Calculations on AuLaO2 (R-3m, No. 166) with DFT-r2SCAN yield a density ρ of 7.889 g/cc, a mean distance to the closest neighbouring atom of 2.114 Å, a unit cell dimension a of 3.875 Å, a length of lattice vector c of 17.86 Å and an average of the 6 shortest interatomic distances from the La site of 2.439 Å.
Calculations on TiNbAl4 (F-43m, No. 216) with DFT-PBEsol yield a density ρ of 4.404 g/cc, a mean distance to the closest neighbouring atom of 2.693 Å, a unit cell dimension a of 7.212 Å and an average of the 16 shortest interatomic distances from the Ti site of 3.023 Å.
With DFT-r2SCAN, we obtain for Sn5C (P3m1, No. 156) a density ρ of 5.831 g/cc, a mean distance to the closest neighbouring atom of 2.530 Å, a unit cell dimension a of 4.289 Å, a length of lattice vector c of 10.82 Å and an average distance from the Sn site to its first coordination shell of 2.701 Å.
With DFT-HSE06, we obtain for Mg2SnHg3Se3Te3 (Cm, No. 8) a density ρ of 5.982 g/cc, a mean distance to the closest neighbouring atom of 2.698 Å, a unit cell dimension a of 7.967 Å, a lattice parameter b of 13.73 Å, a length of lattice vector c of 7.539 Å and a conventional-cell β of 110.8 deg.
Calculations on Si (silicon) (P43212, No. 96) with DFT-r2SCAN yield a density ρ of 2.539 g/cc, a mean distance to the closest neighbouring atom of 2.370 Å, a unit cell dimension a of 5.669 Å, a length of lattice vector c of 6.857 Å and a mean interatomic distance between silicon and its 4 nearest neighbouring atoms of 2.377 Å. Experimentally, Si (Fd-3m) has a density of 2.33 g/cm³ (bulk). Experimentally, Si (P43212) has a = 5.69, c = 6.77 Å (nanostructure, selected-area electron diffraction).
Calculations on NbTe4 (P4/mcc) with DFT-r2SCAN yield a density ρ of 6.608 g/cc, a mean distance to the closest neighbouring atom of 2.899 Å, a unit cell dimension a of 6.611 Å, a length of lattice vector c of 6.938 Å and an average of the 8 shortest interatomic distances from the Nb site of 2.899 Å. In experiments on it, a = 6.362, c = 6.837 Å (diffraction).
With DFT-r2SCAN, we obtain for AgLiZnTe2 (P3m1) a density ρ of 5.816 g/cc, a mean distance to the closest neighbouring atom of 2.741 Å, a unit cell dimension a of 4.482 Å, a length of lattice vector c of 7.148 Å and an average of the 9 shortest interatomic distances from the Ag site of 3.197 Å.
With DFT-r2SCAN, we obtain for SrZn (Cmcm, No. 63) a density ρ of 4.052 g/cc, a mean distance to the closest neighbouring atom of 2.927 Å, a unit cell dimension a of 4.780 Å, a lattice parameter b of 11.45 Å, a length of lattice vector c of 4.580 Å and an average of the 2 shortest interatomic distances from the Zn site of 2.577 Å.
Calculations on SiGe3S4Se4 (Imm2, No. 44) with r2SCAN+D3(BJ) yield a density ρ of 3.724 g/cc, a mean distance to the closest neighbouring atom of 2.238 Å, a unit cell dimension a of 7.176 Å, a lattice parameter b of 8.356 Å, a length of lattice vector c of 10.27 Å and a mean interatomic distance between silicon and its 4 nearest neighbouring atoms of 2.216 Å.
With DFT-r2SCAN, we obtain for HfTiGe2Si2 (C2, No. 5) a density ρ of 7.449 g/cc, a mean distance to the closest neighbouring atom of 2.624 Å, a unit cell dimension a of 5.026 Å, a lattice parameter b of 8.606 Å, a length of lattice vector c of 5.073 Å and a conventional-cell β of 119.6 deg.
With DFT-r2SCAN, we obtain for FeIr3 (I4/mmm, No. 139) a density ρ of 19.05 g/cc, a mean distance to the closest neighbouring atom of 2.689 Å, a unit cell dimension a of 3.812 Å, a length of lattice vector c of 7.589 Å and an average of the 12 shortest interatomic distances from the Ir site of 2.691 Å. In experiments on FeIr3 (chengdeite, Pm-3m), the density is 19.3 g/cm³ (X-ray density).
Calculations on Cs2Ag2Si3C (Pmm2, No. 25) with DFT-r2SCAN yield a density ρ of 2.688 g/cc, a mean distance to the closest neighbouring atom of 2.454 Å, a unit cell dimension a of 6.724 Å, a lattice parameter b of 8.802 Å, a length of lattice vector c of 6.030 Å and a ⟨dNN⟩ for C of 1.661 Å.
Calculations on Ba4Ca3ScSb4 (I-42m, No. 121) with DFT-PBEsol yield a density ρ of 4.817 g/cc, a mean distance to the closest neighbouring atom of 3.256 Å, a unit cell dimension a of 6.865 Å, a length of lattice vector c of 17.58 Å, a mean interatomic distance between calcium and its 8 nearest neighbouring atoms of 3.303 Å and a mean interatomic distance between scandium and its 8 nearest neighbouring atoms of 3.247 Å.
With r2SCAN+D3(BJ), we obtain for Bi4Se4IBr3 (Cm, No. 8) a density ρ of 6.337 g/cc, a mean distance to the closest neighbouring atom of 2.907 Å, a unit cell dimension a of 12.98 Å, a lattice parameter b of 8.317 Å, a length of lattice vector c of 9.751 Å and a conventional-cell β of 130.9 deg.
Calculations on C40 vanadium disilicide with DFT-r2SCAN yield a density ρ of 4.746 g/cc, a mean distance to the closest neighbouring atom of 2.472 Å, a unit cell dimension a of 4.532 Å, a length of lattice vector c of 6.321 Å and a min. NN distance for V of 2.489 Å. When VSi2 (P6222) is measured, the density is 4.62 g/cm³ (C40) and a = 4.573 Å (hexagonal).
Calculations on BaPbSe2 (P63/mmc, No. 194) with DFT-HSE06 yield a density ρ of 6.374 g/cc, a mean distance to the closest neighbouring atom of 3.166 Å, a unit cell dimension a of 4.466 Å, a length of lattice vector c of 15.15 Å and an average of the 6 shortest interatomic distances from the Pb site of 3.130 Å.
With DFT-r2SCAN, we obtain for Zr2Ti2PbAs (I4mm, No. 107) a density ρ of 7.901 g/cc, a mean distance to the closest neighbouring atom of 2.777 Å, a unit cell dimension a of 3.899 Å, a length of lattice vector c of 15.49 Å and an average of the 9 shortest interatomic distances from the As site of 2.780 Å.
Calculations on Sn2BO3Br (P321, No. 150) with DFT-r2SCAN yield a density ρ of 4.576 g/cc, a mean distance to the closest neighbouring atom of 1.902 Å, a unit cell dimension a of 4.876 Å, a length of lattice vector c of 6.628 Å and an average of the 3 shortest interatomic distances from the Sn site of 2.233 Å.
Calculations on CsLiZnSe2 (I-4m2) with DFT-r2SCAN yield a density ρ of 4.641 g/cc, a mean distance to the closest neighbouring atom of 2.770 Å, a unit cell dimension a of 4.205 Å, a length of lattice vector c of 14.70 Å and an average of the 4 shortest interatomic distances from the Se site of 2.526 Å.
Calculations on CSi4 (I-4m2, No. 119) with DFT-r2SCAN yield a density ρ of 2.621 g/cc, a mean distance to the closest neighbouring atom of 2.126 Å, a unit cell dimension a of 3.519 Å, a length of lattice vector c of 25.45 Å and an average of the 4 shortest interatomic distances from the C site of 2.026 Å.
Calculations on Hf2FeCoAl8 (I4/mmm, No. 139) with DFT-PBEsol yield a density ρ of 6.354 g/cc, a mean distance to the closest neighbouring atom of 2.633 Å, a unit cell dimension a of 4.300 Å, a length of lattice vector c of 19.44 Å and an average of the 8 shortest interatomic distances from the Hf site of 2.894 Å.
Calculations on MnAu3S4 (I-42m, No. 121) with DFT-PBEsol yield a density ρ of 7.947 g/cc, a mean distance to the closest neighbouring atom of 2.255 Å, a unit cell dimension a of 5.530 Å, a length of lattice vector c of 10.58 Å and a mean interatomic distance between gold and its 4 nearest neighbouring atoms of 2.441 Å.
Calculations on Ta2O5 (tantalum(V) oxide) (C2/m, No. 12) (under an applied pressure of 6 GPa) with DFT-r2SCAN yield a density ρ of 8.039 g/cc, a mean distance to the closest neighbouring atom of 1.905 Å, a minimum first-shell distance around O of 1.887 Å, a distance from oxygen to the furthest atom in its first coordination sphere of 2.044 Å and a volumetric change of -25.55 %. Experimentally, Ta2O5 (phase not stated) at ambient pressure has a density of 8.2 g/cm³ (given as specific gravity).
Calculations on HfTe (P-6m2, No. 187) with DFT-r2SCAN yield a density ρ of 10.88 g/cc, a mean distance to the closest neighbouring atom of 2.893 Å, a unit cell dimension a of 3.746 Å, a length of lattice vector c of 3.842 Å and an average of the 6 shortest interatomic distances from the Hf site of 2.893 Å.